Computed values

monoclinic W2S3Se [Pm] by HSE06@PBE -> calculated band-gap energy 1.32 eV
Ga3Sn, film with its surfaces parallel to the (010) planes, ≈8-Å-thick layer with the outermost Sn substituted by Ge, indices in the ordered crystal's lattice basis by PBE -> calculated band-gap energy 0.00 eV
(001)-oriented monoclinic Na3HF2 surface [C2/m], film thickness 12.7 Å by LDA -> calculated band-gap energy 3.73 eV
Al4TeSeSO, sheet by PBEsol+D3(BJ) -> calculated band-gap energy 0.36 eV
(110)-oriented cubic AlFe2Si surface [Fm-3m], film thickness 3.9 Å by PBE (remark: doubtful) -> calculated band-gap energy 0.00 eV
monoclinic MgZnSiO4 [C2/m] by HSE06@PBE -> calculated band-gap energy 5.32 eV
(100)-oriented tetragonal In3P2As surface [I-4m2], film thickness 4.3 Å by HSE03 -> calculated band-gap energy 2.18 eV
δ-gallium(II) selenide by GLLB-SC -> calculated band-gap energy 1.51 eV; vs measured: GaSe (P63mc): band gap = 3.5 eV (film, 1 layer, 77 K, scanning tunnelling spectroscopy)
(001)-oriented orthorhombic nickel monosilicide surface [Pnma], film thickness 5.6 Å by LDA -> calculated band-gap energy 0.00 eV; vs measured: bulk NiSi (Pnma): band gap = 0 eV (a metal, no gap)
(100)-oriented PbFCl-type zirconium oxysulfide surface, film thickness 19.9 Å by PBEsol0 -> calculated band-gap energy 2.57 eV
(10-10)-oriented indium(III) nitride surface, film thickness 9.3 Å by PBE -> calculated band-gap energy 0.35 eV; vs measured: bulk InN (P63mc): band gap = 0.69 eV
cubic Al3InP4 [P-43m] by HSE06 -> calculated band-gap energy 2.53 eV
(001)-oriented orthorhombic CdBiS2Cl surface [Pnma], film thickness 12.5 Å by PBEsol -> calculated band-gap energy 0.99 eV
BeO [P42/mnm] by HSEsol -> calculated band-gap energy 8.95 eV; vs measured: BeO (wurtzite, P63mc): band gap = 10.6 eV
KBiO3 [R-3c] by HSE06@PBE (remark: doubtful: the step to a band edge, which was taken from another method's bands, may not hold here) -> calculated band-gap energy 0.41 eV; vs measured: KBiO3 (phase not stated): band gap = 2.04 eV
cubic Ba3SrZr4O12 [Im-3m] by PBE -> calculated band-gap energy 3.21 eV
HgSnSe3 [P3m1], sheet, 2 layers by PBE+D3(BJ) -> calculated band-gap energy 0.00 eV
Al2GaP3 [Cmc21] by GW (G0W0@PBEsol) -> calculated band-gap energy 2.39 eV
θ-Al2O3 [C2/m], (001) surface, 5.5 Å film by HSE06@PBE -> calculated band-gap energy 4.74 eV; vs measured: bulk Al2O3 (θ, C2/m): band gap = 7.4 eV
hexagonal Ti2SiGe [P-6m2] by optB88-vdW -> calculated band-gap energy 0.00 eV
monoclinic W2MoSi5Ge [C2] by PBEsol -> calculated band-gap energy 0.00 eV
GeSi3 [Imm2] by PBEsol -> calculated band-gap energy 0.28 eV
(111)-oriented L12 TiPt3 surface, film thickness 13.5 Å by r2SCAN -> calculated band-gap energy 0.00 eV
(10-10)-oriented trigonal HfZr2N3 surface [P-3m1], film thickness 5.6 Å by WC -> calculated band-gap energy 0.00 eV
orthorhombic BaAg2SnSe4 [I222] by AM05 (remark: doubtful: so small a gap may close between the k-points) -> calculated band-gap energy 0.09 eV; vs measured: band gap = 1.42 eV (orthorhombic)
cubic sodium hexafluorophosphate [Fm-3m] by PBE0@PBE -> calculated band-gap energy 10.42 eV
(100)-oriented antiferrodistortive STO surface, film thickness 10.9 Å by LDA -> calculated band-gap energy 2.58 eV; vs measured: bulk SrTiO3 (perovskite, I4/mcm): band gap = 3.26 eV (single crystal, 3 K, optical absorption)
monoclinic Ga8P7Sb [Cm] by HSE06@PBE -> calculated band-gap energy 0.95 eV
α′-gallium sesquisulfide [Cc] by GLLB-SC -> calculated band-gap energy 3.21 eV; vs measured: band gap = 3.05 eV (monoclinic, single crystal, 300 K, thermoreflectance)
Co3FeNi2P4 [Pm] by r2SCAN -> calculated band-gap energy 0.00 eV
AlGa5As6 [P31m] by HSE06 -> calculated band-gap energy 1.26 eV
monoclinic WTeMo2O12 [Cm] by LAK -> calculated band-gap energy 1.44 eV